| crystal | symmetry | case | functional | remark | top zone-centre optical mode [cm⁻¹] | experiment |
|---|---|---|---|---|---|---|
| ordered In0.5Ga0.5AlO3 | P-3m1, #164 | - | MACE-MPA-0 (machine-learned potential) | without LO-TO splitting | 704 | - |
| Au2In2O3S3 | C2, #5 | - | SevenNet-0 (machine-learned potential) | without LO-TO splitting | 573 | - |
| Cr3Fe3Ir2 | P-6m2, #187 | - | SevenNet-l3i5 (machine-learned potential) | without LO-TO splitting | 269 | - |
| ordered Zn0.5Hg0.5S | P-4m2, #115 | - | SevenNet-0 (machine-learned potential) | without LO-TO splitting | 275 | - |
| Au3O2Rb | P-3m1, #164 | - | DFT (PBEsol) | without LO-TO splitting | 539 | - |
| CaF2-type NiSi2 | - | +1.5% uniaxial strain along [001] | GFN1-xTB (tight binding) | without LO-TO splitting | 198 | - |
| SeSnTe | - | two-dimensional structure | DFT (PBEsol) | without LO-TO splitting | 194 | - |
| wurtzite CdTe | P63mc, #186 | - | PET-MAD-S 1.6 (machine-learned potential) | without LO-TO splitting | 142 | CdTe (F-43m): highest zone-centre phonon 141 cm⁻¹ (Raman scattering) |
| Y2GaInN4 | R3m | on the lattice of Y2ScInN4 | DFT (PBEsol) | without LO-TO splitting | 566 | - |
| ordered K0.4Na0.6F | I4/mmm, #139 | - | r2SCAN meta-GGA | without LO-TO splitting | 372 | - |
| hcp Pd | P63/mmc, #194 | +2% biaxial strain in the (10-10) plane | EAM (force field) | without LO-TO splitting | 186 | - |
| ordered Si0.5Ge0.5 | Pmma, #51 | -1% biaxial strain in the (001) plane | DFT (PBE) | without LO-TO splitting | 474 | Si0.5Ge0.5 (diamond-type random alloy, Fd-3m): highest zone-centre phonon 490 cm⁻¹ (film, 300 K, Raman scattering) |
| BaSrZr2O6 | Pm | - | rigid-ion Morse (force field) | doubtful; without LO-TO splitting | 897 | - |
| Sr2ZrSnO6 | Amm2 | - | rigid-ion Morse (force field) | doubtful; without LO-TO splitting | 918 | - |
| AlN2Sb | Pmc21, #26 | - | PET-OMat-S (machine-learned potential) | without LO-TO splitting | 752 | - |
| Ge5Si | P3m1, #156 | -1% biaxial strain in the (0001) plane | DFT (PBEsol) | without LO-TO splitting | 398 | - |
| GaTaC2 | P63mc | - | SevenNet-l3i5 (machine-learned potential) | without LO-TO splitting | 815 | - |
| MoW2Zr | P2/m, #10 | - | EAM (force field) | without LO-TO splitting | 266 | - |
| Hg6S2Se3Te | P3m1, #156 | - | PET-MAD-S 1.6 (machine-learned potential) | without LO-TO splitting | 245 | - |
| LiCoF4 | P21/c | -3% uniaxial strain along [100] | DFT (PBE) | not the ground state; without LO-TO splitting | 568 | - |
| BaFe2O6Ti | P4/mmm, #123 | - | PET-OMat-S (machine-learned potential) | without LO-TO splitting | 717 | - |
| FeO2Zn | P-6m2, #187 | - | MACE-MPA-0 (machine-learned potential) | not the ground state; without LO-TO splitting | 375 | - |
| wurtzite CSi | - | -1.5% biaxial strain in the (0001) plane | Vashishta (force field) | without LO-TO splitting | 1028 | unstrained CSi (3-layer polytype, F-43m): highest zone-centre phonon 795 cm⁻¹ (Raman) |
| InAl2Sb2As | Imm2 | - | DFT (PBEsol) | without LO-TO splitting | 335 | - |